First-principles data

rVV10 run on LiH (Fm-3m) finished: a-axis lattice constant = 4.000 Å; vs lab value: a = 4.09 Å (cF8)
B3LYP run on jacobsite (MnFe2O4) finished: mean atomic volume = 11.2 Å3/atom; vs lab value: volume = 10.96 Å³/atom (diffraction)
SCAN run on Y5Pb3 (P63/mcm) finished: a-axis lattice constant = 8.999 Å, lattice parameter c = 6.644 Å
B3LYP run on rock-salt BaSe (Fm-3m) finished: TO(Γ) frequency = 98.0 cm⁻¹; vs lab value: zone-centre TO phonon = 100 cm⁻¹